Calculated properties

Hf₅C₂N₃ in I4/mmm (ε_[001] = -1.2%, uniaxial) was studied in PET-OMat-S (machine-learned potential), where its volume equals 11.9 Å³/atom.
CoPtPdNi in Pmmm was studied in LAK, where its net magnetization equals 0.98 μB per atom.
Ti2C in Fd-3m (+3% biaxial strain in the (001) plane, other dimensions held) was studied in GFN1-xTB (tight binding), where its ΔE vs. the undeformed cell equals 32.09 meV atom⁻¹ and its average in-plane stress (tensile positive) equals 11.75 GPa.
A 2D sheet of BiSbS₃ was studied in HSE06@PBE, where its CBM depth below vacuum equals 4.91 eV.
hexagonal gallium mononitride was studied in HSE03, where its calculated band gap Eg equals 3.01 eV. As measured, GaN (P63mc) has a band gap of 3.39 eV (bulk).
ordered Mg₀.₇₅Zn₀.₂₅O in Pm-3m was studied in PBE+D3(BJ), where its volume equals 9.5 Å³/atom.
ilmenite-type lithium metaniobate in R-3 was studied in SevenNet-0+D3(BJ) (machine-learned potential) (remark: without LO-TO splitting), where its highest Γ-point phonon frequency equals 765 cm-1. In experiments on it, the highest zone-centre phonon is 738 cm⁻¹ (powder, Raman scattering).
BaMn₄O₉ in Pmmn was studied in PBE+U, where its net magnetization equals 0.86 μB per atom.
Within DFT (PBEsol), MnCoNiAl in P4mm (shear strain of +1.5% between the [110] and [001] directions) is found to have a N(E) within ~0.2 eV of EF of 0.510 states/eV per atom, a spin polarization ratio near the Fermi energy of 35.00 %, a maximum site-projected spin moment of 3.026 Bohr magnetons, a ΔE vs. the undeformed cell of 1.094 meV atom⁻¹ and a shear stress τ of 2.043 GPa.
Within PET-OMat-S (machine-learned potential), NiCuAl in I4mm (+2% biaxial strain in the (100) plane) is found to have a volume of 12.1 Å³/atom.
KMoTl₂F₆ in Fm-3m was studied in DFT (PBE), where its volume equals 19.5 Å³/atom. Measurements on it find a volume of 18.09 Å³/atom (diffraction).
anatase titanium(IV) oxide (ε_[001] = +2%, uniaxial) was studied in revPBE, where its frequency of the lowest Γ-point optical mode (negative values denote imaginary frequencies) equals 107.8 cm-1.
Within rev-vdW-DF2, Ge₂InSbTe₅ in P3m1 (ε_[1-100] = +1.5%, uniaxial) is found to have a ΔE vs. the undeformed cell of 0.932 meV atom⁻¹ and a tension-positive uniaxial stress of 0.701 GPa.
Within PET-MAD-S 1.6 (machine-learned potential), CsCl-type PdMg is found to have a volume of 15.7 Å³/atom. Experimentally, it has a volume of 15.19 Å³/atom (diffraction).
Cu3Au-type PdAu₃ was studied in WC, where its calculated band gap Eg equals 0.00 eV.
Pb₃S₂Se in P-3m1 was studied in r2SCAN meta-GGA, where its C33 equals 81.66 GPa, its C44 equals 46.05 GPa, its ν_VRH equals 0.264, its polycrystalline longitudinal elastic wave velocity vl equals 3.557 km s⁻¹, its S-wave velocity of the polycrystalline material equals 2.014 km s⁻¹ and its ΘD (elastic) equals 220.7 K.